Relaxed structures from a DFT study of Ca on C's site in Si2CN4 (Aea2)

They can include metastable forms and reference structures, such as a clean host or a free molecule. Learned potentials proposed many of the starting structures, and made any amorphous part.

A periodic cell (C11CaN48Si24, charge -2), relaxed in r2SCAN with forces of up to 0.28 eV/Å left:
84
Lattice="10.9346 0 0 5.4673 -6.963 -7.2743 5.4673 6.963 -7.2743" pbc="T T T"
C 16.334 0.036 -14.31
Ca 10.99 -0.069 -12.534
N 19.428 -1.139 -12.088
N 14.021 -1.048 -11.995
C 19.117 0.014 -11.925
C 13.731 0.115 -11.892
N 13.316 1.247 -11.753
N 18.879 1.188 -11.706
Si 13.121 -4.103 -9.751
Si 7.693 -4.018 -9.754
Si 11.405 2.875 -9.774
Si 8.712 4.236 -9.75
Si 10.383 -2.903 -9.655
Si 15.893 -2.823 -9.688
N 10.842 -1.21 -9.669
N 10.938 1.212 -9.722
Si 16.931 2.87 -9.709
C 10.89 0.001 -9.635
Si 14.179 4.162 -9.644
N 16.176 -1.153 -9.457
C 16.352 0.039 -9.515
N 16.505 1.238 -9.536
N 17.126 -3.74 -8.96
N 14.364 -3.201 -8.966
N 12.924 3.137 -8.997
N 7.54 3.201 -9.025
N 10.215 3.825 -8.975
N 11.656 -3.761 -8.882
N 8.871 -3.068 -8.877
N 15.717 3.816 -8.906
Si 7.762 2.713 -7.382
Si 5.964 -4.308 -7.265
Si 14.223 -2.892 -7.279
N 13.001 0.983 -7.277
N 8.602 1.227 -7.331
Si 12.977 2.667 -7.338
Si 10.357 4.173 -7.3
Si 11.47 -4.126 -7.222
Si 8.723 -2.766 -7.213
C 13.366 -0.159 -7.156
Si 15.885 3.742 -7.167
C 8.473 0.043 -7.113
N 10.763 5.799 -7.055
N 5.559 -5.827 -6.966
N 10.961 -5.725 -6.953
N 13.659 -1.314 -7.002
N 8.384 -1.134 -6.858
N 6.218 2.616 -6.731
N 15.756 -3.058 -6.577
N 14.291 3.371 -6.578
N 8.828 3.84 -6.562
N 13.017 -3.89 -6.512
N 7.525 -3.732 -6.514
N 10.283 -3.093 -6.498
N 11.544 3.197 -6.547
N 5.27 4.667 -5.78
Si 5.975 3.029 -4.972
Si 14.463 4.135 -5.002
Si 7.632 -4.043 -4.859
Si 4.923 -2.664 -4.922
Si 8.745 4.218 -4.887
Si 13.143 -4.135 -4.821
Si 10.397 -2.728 -4.82
Si 11.517 2.933 -4.839
N 5.174 -1.046 -4.567
C 5.549 0.12 -4.595
C 10.97 0.092 -4.57
N 11.233 1.267 -4.56
N 10.709 -1.091 -4.53
N 5.926 1.256 -4.547
N 11.625 -3.698 -4.103
N 6.131 -3.635 -4.128
N 3.426 -3.127 -4.141
N 8.892 -3.143 -4.063
N 7.469 3.396 -4.111
N 12.996 3.394 -4.135
N 10.23 3.826 -4.113
N 4.638 3.397 -3.869
N 8.019 1.206 -2.351
C 2.77 0.1 -2.269
N 2.694 1.298 -2.317
N 2.865 -1.111 -2.178
C 8.166 0.015 -2.233
N 8.284 -1.183 -2.085

A periodic cell (C11CaN48Si24), relaxed in r2SCAN with forces of up to 0.22 eV/Å left:
84
Lattice="10.9346 0 0 5.4673 -6.963 -7.2743 5.4673 6.963 -7.2743" pbc="T T T"
C 16.394 0.002 -14.305
Ca 10.916 0.034 -12.143
N 13.991 -1.228 -11.867
C 13.704 -0.065 -11.87
C 19.082 0.061 -11.865
N 18.797 1.226 -11.858
N 19.531 -1.071 -11.797
N 13.27 1.072 -11.794
Si 7.654 -4.165 -9.72
Si 13.119 -4.138 -9.713
Si 15.908 -2.873 -9.681
Si 10.366 -2.847 -9.679
Si 11.493 2.845 -9.676
Si 16.887 2.876 -9.681
Si 8.74 4.141 -9.715
Si 14.208 4.17 -9.716
N 10.797 -1.198 -9.454
N 16.334 -1.213 -9.478
C 16.395 0.002 -9.492
N 16.456 1.217 -9.475
C 10.932 -0.001 -9.378
N 11.063 1.199 -9.424
N 17.054 -3.957 -8.959
N 11.596 -3.791 -8.954
N 8.838 -3.159 -8.955
N 14.343 -3.16 -8.975
N 7.518 3.161 -8.978
N 13.022 3.162 -8.957
N 10.266 3.8 -8.959
N 15.744 3.961 -8.962
Si 5.891 -4.65 -7.31
Si 11.417 -4.126 -7.274
Si 8.607 -2.87 -7.268
Si 14.238 -2.848 -7.283
Si 7.624 2.848 -7.287
Si 13.252 2.874 -7.268
Si 10.44 4.13 -7.276
Si 15.975 4.646 -7.308
N 5.297 -6.226 -7.008
N 11.065 -5.761 -6.993
N 8.18 -1.234 -6.991
N 14.021 -1.168 -7.004
C 8.019 -0.032 -7.027
C 13.84 0.033 -7.026
N 7.844 1.169 -7.017
N 13.67 1.234 -7
N 10.787 5.766 -6.998
N 5.627 6.226 -6.982
N 7.469 -3.984 -6.565
N 15.7 -3.429 -6.554
N 6.165 3.425 -6.55
N 14.394 3.984 -6.566
N 12.925 -3.714 -6.536
N 10.175 -3.164 -6.547
N 11.684 3.171 -6.548
N 8.935 3.71 -6.535
Si 7.638 -4.21 -4.877
Si 13.08 -4.063 -4.863
Si 4.947 -2.872 -4.934
Si 10.338 -2.803 -4.871
Si 11.518 2.809 -4.872
Si 5.977 2.866 -4.932
Si 8.777 4.063 -4.863
Si 14.223 4.208 -4.88
N 5.344 -1.214 -4.774
C 5.469 -0.005 -4.794
N 5.594 1.202 -4.78
N 10.595 -1.154 -4.627
C 10.93 0.003 -4.647
N 11.265 1.16 -4.622
N 6.124 -3.85 -4.104
N 11.588 -3.712 -4.098
N 8.853 -3.252 -4.113
N 3.433 -3.187 -4.122
N 7.49 3.186 -4.121
N 13.001 3.261 -4.114
N 10.27 3.716 -4.097
N 4.792 3.828 -4.101
N 8.234 -1.196 -2.252
C 2.792 -0.001 -2.253
N 2.705 1.201 -2.28
N 2.912 -1.199 -2.192
C 8.132 0.005 -2.24
N 7.993 1.2 -2.19

A periodic cell (C11CaN48Si24, charge +2), relaxed in r2SCAN with forces of up to 0.17 eV/Å left:
84
Lattice="10.9346 0 0 5.4673 -6.963 -7.2743 5.4673 6.963 -7.2743" pbc="T T T"
C 16.429 -0.03 -14.295
N 11.018 0.02 -13.847
N 13.743 -1.21 -11.927
C 13.678 -0.008 -11.882
N 18.965 1.221 -11.855
N 19.286 -1.167 -11.758
C 19.127 0.028 -11.834
N 13.615 1.194 -11.782
Si 7.657 -4.172 -9.703
Si 13.147 -4.093 -9.688
Si 10.396 -2.845 -9.67
Si 15.869 -2.734 -9.698
Si 11.502 2.756 -9.671
Si 16.931 2.859 -9.693
Si 8.786 4.102 -9.686
Si 14.187 4.143 -9.702
N 16.36 -1.157 -9.393
C 10.956 -0.051 -9.387
C 16.417 0.052 -9.428
N 11.211 1.126 -9.374
N 16.478 1.257 -9.4
N 10.702 -1.229 -9.326
N 17.032 -3.84 -8.965
N 15.735 3.902 -8.951
N 11.625 -3.828 -8.946
N 8.881 -3.276 -8.932
N 14.355 -3.104 -8.94
N 7.514 3.208 -8.941
N 13.012 3.18 -8.923
N 10.275 3.718 -8.931
Si 11.482 -4.171 -7.261
Si 8.719 -2.861 -7.267
Si 7.667 2.8 -7.271
Si 10.416 4.113 -7.263
Si 15.87 4.191 -7.263
N 16.208 6.107 -7.339
Si 5.99 -4.18 -7.248
Si 14.207 -2.776 -7.248
Si 13.172 2.845 -7.241
C 8.115 -0.047 -7.058
N 11.181 -5.807 -6.99
N 8.307 -1.241 -7.025
C 13.776 0.055 -6.969
N 7.91 1.144 -7.037
N 10.747 5.746 -7.006
N 13.951 -1.139 -6.944
N 13.612 1.251 -6.921
N 7.51 -3.863 -6.515
N 12.982 -3.741 -6.515
N 10.239 -3.214 -6.527
N 15.713 -3.236 -6.5
N 11.643 3.162 -6.504
N 6.171 3.288 -6.506
N 8.91 3.719 -6.516
N 14.36 3.907 -6.513
Si 10.396 -2.831 -4.87
Si 8.724 4.145 -4.86
Si 7.685 -4.184 -4.822
Si 13.148 -4.114 -4.84
Si 4.976 -2.833 -4.825
Si 5.995 2.83 -4.837
Si 11.466 2.857 -4.835
Si 14.204 4.193 -4.808
N 10.76 -1.158 -4.68
C 5.509 -0.009 -4.666
C 10.902 0.033 -4.67
N 5.415 -1.213 -4.627
N 5.608 1.196 -4.647
N 11.017 1.23 -4.438
N 6.168 -3.837 -4.075
N 11.632 -3.732 -4.088
N 3.446 -3.159 -4.089
N 8.884 -3.149 -4.101
N 7.522 3.163 -4.091
N 12.996 3.164 -4.095
N 4.784 3.797 -4.08
N 10.25 3.837 -4.093
N 8.31 -1.162 -2.184
C 2.732 -0.039 -2.172
C 8.148 0.029 -2.195
N 3.071 -1.183 -2.134
N 2.256 1.092 -2.139
N 8.238 1.248 -2.123
Ca 10.738 0.658 -1.919

A periodic cell (C11CaN48Si24, charge +4, atomic moments summing to 1.4 μB), relaxed in r2SCAN with forces of up to 0.14 eV/Å left:
84
Lattice="10.9346 0 0 5.4673 -6.963 -7.2743 5.4673 6.963 -7.2743" pbc="T T T"
C 16.39 0.013 -14.29
Ca 10.963 -0.086 -12.263
N 19.629 -1.116 -12.142
N 13.172 1.107 -12.092
C 19.126 -0.006 -11.979
C 13.68 -0.002 -11.949
N 13.948 -1.157 -11.784
N 18.838 1.142 -11.795
N 10.959 -1.165 -9.78
Si 13.142 -4.196 -9.715
Si 7.738 -4.076 -9.739
Si 10.445 -2.806 -9.731
Si 15.857 -2.8 -9.735
Si 11.409 2.849 -9.691
Si 16.942 2.802 -9.735
Si 14.129 4.102 -9.737
Si 8.709 4.223 -9.72
C 10.923 0.027 -9.536
N 10.885 1.23 -9.486
N 16.197 -1.186 -9.422
C 16.401 0.003 -9.442
N 16.601 1.192 -9.394
N 11.63 -3.783 -8.967
N 17.126 -3.743 -9.009
N 14.369 -3.241 -8.966
N 8.913 -3.04 -8.988
N 12.951 3.079 -8.983
N 7.497 3.247 -8.97
N 15.675 3.753 -9.016
N 10.233 3.868 -8.969
Si 6.156 -3.973 -7.371
Si 15.706 3.945 -7.375
Si 11.413 -4.159 -7.291
Si 14.103 -2.89 -7.325
Si 8.809 -2.686 -7.306
Si 13.041 2.681 -7.314
Si 7.768 2.886 -7.333
Si 10.443 4.192 -7.28
N 13.415 1.055 -7.062
N 10.928 -5.743 -7.009
N 8.417 -1.07 -7.03
C 13.71 -0.107 -7.027
C 8.15 0.1 -7.02
N 14.023 -1.276 -6.934
N 7.862 1.275 -6.947
N 10.915 5.77 -6.941
N 7.577 -3.675 -6.551
N 14.286 3.647 -6.56
N 4.984 -4.93 -6.476
N 12.958 -3.875 -6.543
N 15.654 -3.423 -6.492
N 10.287 -3.084 -6.542
N 11.569 3.099 -6.546
N 6.208 3.388 -6.498
N 8.899 3.88 -6.543
N 5.944 4.888 -6.473
Si 13.082 -4.155 -4.853
Si 7.652 -4.133 -4.886
Si 11.47 2.788 -4.852
Si 8.773 4.143 -4.852
Si 14.202 4.122 -4.906
Si 4.901 -2.825 -4.799
Si 10.386 -2.784 -4.848
N 5.341 -1.218 -4.849
C 5.475 -0.021 -4.845
N 5.611 1.177 -4.846
Si 6.024 2.789 -4.803
N 10.639 -1.168 -4.485
C 10.935 0 -4.525
N 11.233 1.168 -4.49
N 6.126 -3.806 -4.114
N 11.594 -3.777 -4.119
N 8.876 -3.253 -4.119
N 3.394 -3.207 -4.109
N 7.523 3.2 -4.112
N 12.974 3.268 -4.121
N 4.784 3.763 -4.136
N 10.259 3.767 -4.116
N 2.893 -1.105 -2.285
C 8.132 -0.066 -2.216
C 2.776 0.092 -2.233
N 7.968 1.126 -2.249
N 8.284 -1.262 -2.117
N 2.662 1.291 -2.116

A periodic cell (C11CaN48Si24, charge -1, atomic moments summing to 0.6 μB), relaxed in r2SCAN with forces of up to 0.16 eV/Å left:
84
Lattice="10.9346 0 0 5.4673 -6.963 -7.2743 5.4673 6.963 -7.2743" pbc="T T T"
C 16.336 0.031 -14.309
Ca 10.944 -0.112 -12.418
N 19.451 -1.132 -12.082
N 14.015 -1.06 -11.997
C 19.116 0.017 -11.922
C 13.722 0.101 -11.911
N 13.279 1.229 -11.796
N 18.899 1.197 -11.719
Si 13.122 -4.111 -9.755
Si 7.713 -4.014 -9.766
Si 11.409 2.874 -9.77
Si 10.392 -2.906 -9.668
Si 15.883 -2.811 -9.703
N 10.854 -1.213 -9.708
N 10.942 1.208 -9.721
Si 16.93 2.867 -9.708
Si 8.71 4.23 -9.744
C 10.898 -0.001 -9.631
Si 14.183 4.16 -9.643
C 16.355 0.036 -9.512
N 16.506 1.233 -9.54
N 16.185 -1.157 -9.445
N 17.133 -3.731 -8.965
N 14.367 -3.207 -8.966
N 12.928 3.132 -9.001
N 7.539 3.196 -9.023
N 10.217 3.825 -8.979
N 11.658 -3.763 -8.887
N 8.88 -3.061 -8.886
N 15.721 3.819 -8.906
Si 7.76 2.704 -7.381
Si 5.993 -4.171 -7.285
Si 14.201 -2.888 -7.287
N 13.013 0.982 -7.278
N 8.589 1.211 -7.325
Si 12.985 2.667 -7.34
Si 10.361 4.169 -7.301
Si 11.465 -4.133 -7.228
Si 8.739 -2.758 -7.221
Si 15.892 3.757 -7.167
C 13.392 -0.153 -7.147
C 8.455 0.031 -7.103
N 10.762 5.795 -7.05
N 10.962 -5.73 -6.952
N 13.711 -1.302 -6.981
N 5.438 -5.71 -6.926
N 8.357 -1.148 -6.845
N 6.213 2.62 -6.727
N 15.733 -3.109 -6.556
N 11.549 3.192 -6.551
N 14.298 3.382 -6.581
N 8.83 3.831 -6.566
N 13.012 -3.886 -6.513
N 7.534 -3.752 -6.528
N 10.283 -3.095 -6.5
N 5.288 4.706 -5.796
Si 5.983 3.015 -4.975
Si 14.453 4.134 -5.007
Si 7.639 -4.05 -4.852
Si 4.916 -2.667 -4.898
Si 8.746 4.204 -4.893
Si 13.133 -4.126 -4.82
Si 10.398 -2.726 -4.821
Si 11.517 2.925 -4.847
N 5.188 -1.053 -4.602
C 5.559 0.115 -4.607
C 10.972 0.09 -4.568
N 10.712 -1.092 -4.53
N 5.933 1.249 -4.543
N 11.237 1.265 -4.549
N 6.127 -3.654 -4.136
N 11.62 -3.701 -4.102
N 8.891 -3.151 -4.067
N 3.419 -3.124 -4.138
N 7.47 3.393 -4.112
N 12.995 3.398 -4.138
N 10.233 3.822 -4.117
N 4.64 3.398 -3.886
N 8.028 1.202 -2.35
C 2.768 0.099 -2.262
N 2.672 1.3 -2.28
N 2.861 -1.11 -2.179
C 8.168 0.01 -2.237
N 8.29 -1.186 -2.084

A periodic cell (C11CaN48Si24, charge +1, atomic moments summing to 0.6 μB), relaxed in r2SCAN with forces of up to 0.20 eV/Å left:
84
Lattice="10.9346 0 0 5.4673 -6.963 -7.2743 5.4673 6.963 -7.2743" pbc="T T T"
C 16.427 -0.034 -14.299
N 13.806 -1.242 -11.931
N 18.961 1.232 -11.884
C 13.697 -0.047 -11.837
C 19.119 0.042 -11.807
N 19.266 -1.15 -11.665
N 13.596 1.146 -11.678
Si 7.623 -4.211 -9.693
Si 13.121 -4.081 -9.669
Si 8.808 4.079 -9.664
Si 14.215 4.171 -9.694
Si 10.35 -2.842 -9.64
Si 15.889 -2.789 -9.646
Si 11.546 2.748 -9.639
Si 16.911 2.891 -9.641
N 16.358 -1.17 -9.385
C 10.948 -0.052 -9.351
C 16.403 0.046 -9.408
N 16.45 1.259 -9.382
N 10.61 -1.211 -9.295
N 11.286 1.106 -9.337
N 16.996 -3.971 -8.935
N 11.601 -3.797 -8.924
N 8.838 -3.307 -8.907
N 14.342 -3.107 -8.924
N 7.528 3.186 -8.924
N 13.057 3.196 -8.902
N 10.299 3.687 -8.91
N 15.772 4.032 -8.924
N 16.26 6.386 -7.447
Si 5.921 -4.556 -7.204
Si 11.452 -4.156 -7.246
Si 8.617 -2.929 -7.235
Si 14.239 -2.809 -7.222
Si 7.643 2.805 -7.242
Si 13.278 2.892 -7.218
Si 10.448 4.093 -7.248
Si 15.956 4.577 -7.232
N 11.165 -5.806 -7.005
N 8.19 -1.289 -6.994
C 8.014 -0.087 -7.027
C 13.885 0.066 -6.956
N 7.821 1.113 -7.012
N 10.759 5.739 -7.003
N 5.585 -6.297 -6.946
N 14.061 -1.134 -6.93
N 13.725 1.269 -6.92
N 7.464 -4.027 -6.507
N 12.94 -3.696 -6.492
N 15.703 -3.426 -6.487
N 10.177 -3.237 -6.516
N 11.712 3.18 -6.504
N 6.181 3.419 -6.5
N 8.953 3.658 -6.493
N 14.41 4.028 -6.506
Si 4.991 -2.883 -4.851
Si 10.379 -2.857 -4.862
Si 5.974 2.861 -4.865
Si 7.679 -4.243 -4.802
Si 13.139 -4.098 -4.824
C 10.913 0.011 -4.764
Si 11.492 2.858 -4.846
Si 8.743 4.099 -4.84
Si 14.207 4.228 -4.798
N 5.409 -1.226 -4.731
N 10.747 -1.178 -4.704
C 5.499 -0.016 -4.75
N 5.595 1.195 -4.729
N 11.044 1.21 -4.579
N 11.626 -3.731 -4.056
N 3.456 -3.162 -4.074
N 8.883 -3.19 -4.088
N 7.507 3.151 -4.079
N 13.001 3.172 -4.085
N 4.773 3.802 -4.051
N 10.262 3.788 -4.059
N 6.181 -3.844 -4.041
N 8.269 -1.141 -2.309
C 2.753 -0.079 -2.187
C 8.094 0.043 -2.214
N 2.273 1.043 -2.248
N 3.122 -1.212 -2.08
Ca 10.702 0.536 -2.118
N 8.162 1.255 -2.077

A periodic cell (C11CaN48Si24, charge +3, atomic moments summing to 0.7 μB), relaxed in r2SCAN with forces of up to 0.13 eV/Å left:
84
Lattice="10.9346 0 0 5.4673 -6.963 -7.2743 5.4673 6.963 -7.2743" pbc="T T T"
C 16.391 0.015 -14.289
Ca 10.96 -0.084 -12.505
N 19.634 -1.121 -12.116
N 13.17 1.109 -12.087
C 19.134 -0.012 -11.954
C 13.669 -0.001 -11.929
N 13.956 -1.152 -11.758
N 18.825 1.134 -11.781
N 10.961 -1.173 -9.783
Si 13.139 -4.193 -9.705
Si 7.744 -4.067 -9.73
Si 10.447 -2.809 -9.73
Si 15.866 -2.81 -9.718
Si 11.406 2.843 -9.688
Si 16.931 2.813 -9.714
Si 14.127 4.089 -9.723
Si 8.709 4.217 -9.709
C 10.925 0.023 -9.581
N 10.886 1.227 -9.506
N 16.213 -1.191 -9.412
C 16.404 0.001 -9.436
N 16.593 1.193 -9.396
N 17.136 -3.75 -8.997
N 14.375 -3.252 -8.954
N 8.919 -3.034 -8.972
N 12.945 3.071 -8.968
N 7.491 3.255 -8.958
N 15.663 3.754 -9
N 10.231 3.858 -8.952
N 11.633 -3.776 -8.947
Si 6.141 -4.024 -7.356
Si 15.733 4.026 -7.355
Si 11.413 -4.154 -7.276
Si 14.122 -2.912 -7.307
Si 8.798 -2.682 -7.291
Si 13.057 2.687 -7.297
Si 7.739 2.917 -7.309
Si 10.442 4.188 -7.267
N 10.918 -5.741 -7.003
N 8.419 -1.062 -7.012
C 13.7 -0.112 -7.021
C 8.166 0.113 -7.016
N 13.415 1.055 -7.033
N 7.896 1.291 -6.958
N 13.998 -1.285 -6.95
N 10.928 5.771 -6.95
N 14.296 3.659 -6.564
N 4.986 -4.984 -6.511
N 12.954 -3.878 -6.526
N 7.57 -3.677 -6.549
N 15.652 -3.426 -6.479
N 10.282 -3.081 -6.531
N 11.575 3.101 -6.537
N 6.214 3.396 -6.482
N 8.904 3.885 -6.526
N 5.951 4.963 -6.526
Si 7.641 -4.131 -4.883
Si 14.221 4.115 -4.905
Si 13.086 -4.163 -4.837
Si 4.901 -2.836 -4.801
Si 10.384 -2.788 -4.835
N 5.308 -1.216 -4.832
C 5.477 -0.021 -4.838
N 5.649 1.171 -4.845
Si 6.021 2.805 -4.815
Si 11.473 2.797 -4.842
Si 8.765 4.151 -4.838
N 10.641 -1.167 -4.478
C 10.932 0.003 -4.519
N 11.224 1.173 -4.487
N 6.14 -3.77 -4.092
N 11.595 -3.776 -4.105
N 8.874 -3.258 -4.11
N 3.397 -3.216 -4.095
N 7.519 3.204 -4.097
N 12.975 3.276 -4.114
N 4.765 3.709 -4.104
N 10.257 3.769 -4.104
N 2.908 -1.104 -2.289
C 8.119 -0.07 -2.216
C 2.791 0.094 -2.238
N 7.952 1.122 -2.247
N 8.27 -1.267 -2.123
N 2.684 1.294 -2.127

A periodic cell (C11CaN48Si24, charge -2), relaxed in r2SCAN with forces of up to 0.36 eV/Å left:
84
Lattice="10.9346 0 0 5.4673 -6.963 -7.2743 5.4673 6.963 -7.2743" pbc="T T T"
C 16.387 -0.045 -14.291
C 19.111 -0.071 -11.882
N 18.938 1.126 -11.879
N 19.27 -1.263 -11.807
N 13.983 -1.285 -11.722
C 13.589 -0.161 -11.539
N 13.246 0.968 -11.281
N 11.481 3.102 -11.293
Si 10.478 -2.83 -9.804
N 11.115 -1.251 -9.783
Si 13.11 -4.277 -9.696
Si 15.857 -2.928 -9.667
Si 16.824 2.765 -9.689
Si 14.072 3.961 -9.748
Si 8.644 4.147 -9.694
Si 7.727 -4.024 -9.645
C 10.992 -0.06 -9.599
Si 11.324 2.745 -9.642
N 16.13 -1.269 -9.475
C 16.386 -0.087 -9.463
N 10.88 1.125 -9.387
N 16.644 1.091 -9.417
N 11.592 -3.869 -8.963
N 8.948 -2.966 -9.026
N 7.395 3.246 -8.955
N 15.565 3.654 -8.967
N 17.126 -3.796 -8.857
N 14.347 -3.334 -8.929
N 12.847 3.072 -8.91
N 10.132 3.756 -8.898
Ca 6.04 -6.328 -7.757
Si 8.872 -2.245 -7.405
N 9.551 -0.643 -7.416
Si 11.373 -4.162 -7.276
Si 14.172 -2.92 -7.264
C 8.822 0.321 -7.254
Si 7.588 2.866 -7.28
Si 15.808 4.274 -7.287
Si 13.067 2.729 -7.246
Si 10.354 4.099 -7.222
Si 6.41 -3.387 -7.102
N 13.7 -1.299 -7.115
C 13.566 -0.102 -7.075
N 16.141 5.824 -7.065
N 11 -5.804 -6.989
N 13.422 1.092 -6.983
N 8.115 1.276 -7.046
N 10.847 5.71 -6.993
N 7.346 -2.066 -6.842
N 10.157 -3.175 -6.564
N 6.066 3.088 -6.566
N 12.92 -3.863 -6.522
N 15.679 -3.187 -6.484
N 11.529 3.051 -6.485
N 14.275 3.688 -6.536
N 8.816 3.83 -6.497
N 7.103 -4.77 -6.402
Si 10.208 -2.974 -4.862
Si 5.968 2.721 -4.915
Si 14.181 4.079 -4.888
Si 7.449 -4.496 -4.808
Si 13.036 -4.22 -4.84
Si 4.841 -2.885 -4.796
Si 11.46 2.669 -4.802
Si 8.713 4.051 -4.798
C 5.411 -0.092 -4.572
N 5.675 1.082 -4.612
N 10.506 -1.314 -4.492
C 10.844 -0.156 -4.541
N 11.193 1.008 -4.497
N 5.12 -1.254 -4.436
N 11.501 -3.887 -4.119
N 8.728 -3.455 -4.137
N 3.297 -3.222 -4.083
N 7.472 3.085 -4.096
N 12.962 3.129 -4.072
N 10.213 3.59 -4.051
N 4.748 3.651 -4.145
N 8.14 -1.353 -2.368
C 8.086 -0.156 -2.281
N 2.903 -1.132 -2.218
C 2.821 0.072 -2.211
N 8.037 1.055 -2.156
N 2.655 1.27 -2.083

A periodic cell (C11CaN48Si24), relaxed in r2SCAN with forces of up to 0.19 eV/Å left:
84
Lattice="10.9346 0 0 5.4673 -6.963 -7.2743 5.4673 6.963 -7.2743" pbc="T T T"
C 16.396 0.001 -14.341
C 10.93 0.002 -14.237
N 14.012 -1.168 -11.857
C 13.834 0.032 -11.877
C 18.957 -0.033 -11.878
N 13.665 1.233 -11.851
N 18.785 1.168 -11.867
N 19.119 -1.235 -11.843
Si 15.879 -2.87 -9.781
Si 16.915 2.866 -9.78
Si 7.636 -4.211 -9.727
Si 13.081 -4.062 -9.71
Si 10.339 -2.804 -9.723
Si 11.52 2.809 -9.723
Si 8.777 4.062 -9.71
Si 14.225 4.21 -9.728
N 16.277 -1.212 -9.626
C 16.402 -0.004 -9.647
N 16.526 1.204 -9.631
N 10.596 -1.155 -9.474
C 10.929 0.003 -9.494
N 11.263 1.161 -9.469
N 17.059 -3.844 -8.955
N 8.855 -3.256 -8.962
N 14.366 -3.181 -8.971
N 7.493 3.183 -8.971
N 13.002 3.265 -8.963
N 15.731 3.832 -8.954
N 11.586 -3.713 -8.944
N 10.272 3.715 -8.944
Si 6.027 -4.119 -7.255
Si 11.421 -4.09 -7.253
Si 8.741 -2.795 -7.29
Si 14.208 -2.823 -7.289
Si 7.649 2.829 -7.288
Si 13.119 2.799 -7.293
Si 10.438 4.09 -7.254
Si 15.831 4.12 -7.257
N 8.239 -1.194 -7.103
C 8.139 0.007 -7.09
C 13.723 -0.002 -7.099
N 13.634 1.2 -7.124
N 10.868 5.748 -7.053
N 5.597 -5.762 -7.01
N 10.987 -5.747 -7.049
N 13.847 -1.199 -7.039
N 7.999 1.202 -7.041
N 5.326 5.767 -7.039
N 12.987 -3.805 -6.554
N 7.554 -3.801 -6.532
N 15.733 -3.167 -6.534
N 10.278 -3.003 -6.532
N 11.583 3.004 -6.534
N 6.127 3.175 -6.53
N 8.873 3.805 -6.55
N 14.304 3.805 -6.532
Si 13.096 -4.115 -4.863
Si 4.977 -2.834 -4.853
Si 10.509 -2.325 -4.878
Si 11.354 2.322 -4.88
Si 5.946 2.837 -4.851
Si 8.764 4.115 -4.859
Si 7.787 -4.088 -4.844
Si 14.07 4.089 -4.843
N 5.319 -1.197 -4.574
N 11.098 -0.744 -4.551
C 5.458 0.002 -4.607
N 10.76 0.741 -4.562
N 5.597 1.201 -4.568
N 6.221 -3.792 -4.124
N 11.634 -3.539 -4.127
N 3.472 -3.253 -4.108
N 8.93 -2.977 -4.142
N 12.931 2.976 -4.141
N 7.451 3.253 -4.108
N 10.226 3.534 -4.128
N 4.702 3.796 -4.123
Ca 10.923 0.024 -2.457
N 3.047 -1.231 -2.167
C 2.77 -0.065 -2.17
C 8.156 0.064 -2.17
N 7.878 1.23 -2.164
N 8.594 -1.072 -2.099
N 2.339 1.073 -2.095

A periodic cell (C11CaN48Si24, charge +2), relaxed in HSE06 with forces of up to 0.23 eV/Å left:
84
Lattice="10.9346 0 0 5.4673 -6.963 -7.2743 5.4673 6.963 -7.2743" pbc="T T T"
C 16.428 -0.03 -14.304
N 11.017 0.033 -13.877
N 13.761 -1.202 -11.925
C 13.677 -0.007 -11.887
N 18.965 1.212 -11.864
N 19.296 -1.162 -11.779
C 19.131 0.026 -11.844
N 13.596 1.188 -11.806
Si 7.665 -4.173 -9.695
Si 13.145 -4.098 -9.685
Si 10.401 -2.843 -9.668
Si 15.867 -2.738 -9.691
Si 11.496 2.759 -9.669
Si 16.932 2.853 -9.685
Si 8.783 4.103 -9.679
Si 14.185 4.139 -9.696
N 16.346 -1.157 -9.397
C 10.956 -0.049 -9.402
C 16.421 0.045 -9.432
N 11.206 1.124 -9.395
N 16.498 1.242 -9.412
N 10.707 -1.221 -9.347
N 17.036 -3.841 -8.961
N 11.628 -3.823 -8.936
N 8.889 -3.273 -8.922
N 14.357 -3.116 -8.934
N 7.511 3.211 -8.934
N 13.003 3.184 -8.916
N 10.27 3.717 -8.922
N 15.729 3.885 -8.945
N 16.21 6.134 -7.358
Si 11.479 -4.173 -7.254
Si 8.719 -2.853 -7.26
Si 7.671 2.803 -7.265
Si 10.419 4.114 -7.255
Si 15.871 4.187 -7.262
Si 5.989 -4.173 -7.243
Si 14.204 -2.78 -7.244
Si 13.175 2.841 -7.236
C 8.121 -0.04 -7.058
N 11.174 -5.812 -7.003
N 8.322 -1.226 -7.03
N 13.94 -1.139 -6.959
C 13.767 0.048 -6.978
N 7.913 1.144 -7.039
N 10.753 5.751 -7.019
N 13.602 1.238 -6.935
N 7.503 -3.846 -6.506
N 12.98 -3.745 -6.51
N 10.237 -3.212 -6.522
N 15.708 -3.235 -6.489
N 11.646 3.16 -6.498
N 6.178 3.296 -6.498
N 8.913 3.723 -6.51
N 14.363 3.898 -6.505
Si 10.404 -2.834 -4.864
Si 8.725 4.145 -4.855
Si 7.687 -4.178 -4.817
Si 13.15 -4.121 -4.837
Si 4.972 -2.829 -4.815
Si 5.992 2.832 -4.831
Si 11.463 2.852 -4.828
Si 14.201 4.189 -4.802
N 10.768 -1.157 -4.682
C 5.498 -0.004 -4.665
C 10.914 0.026 -4.663
N 5.611 1.193 -4.651
N 5.39 -1.2 -4.627
N 11.037 1.217 -4.437
N 6.173 -3.824 -4.07
N 11.637 -3.736 -4.079
N 3.444 -3.165 -4.08
N 8.894 -3.157 -4.093
N 7.518 3.169 -4.087
N 12.991 3.166 -4.086
N 4.778 3.792 -4.073
N 10.245 3.825 -4.082
N 8.318 -1.16 -2.195
C 2.727 -0.04 -2.169
C 8.153 0.022 -2.202
N 3.061 -1.177 -2.137
N 2.258 1.089 -2.138
N 8.223 1.236 -2.135
Ca 10.734 0.684 -1.929
